Calculated properties

Task: estimate the DFT-PBEsol result for a freestanding sheet of BiSbSe3 (strained +1.2% along both in-plane axes).
Answer: CBM depth below vacuum 5.4 eV

Q: What does DFT-PBEsol give for α-Sc (P = 1.5 GPa)?
A: The atomic volume is 23 Å³ per atom.
Experimentally, Sc (P63/mmc) at ambient pressure has a volume of 24.81 Å³/atom (diffraction).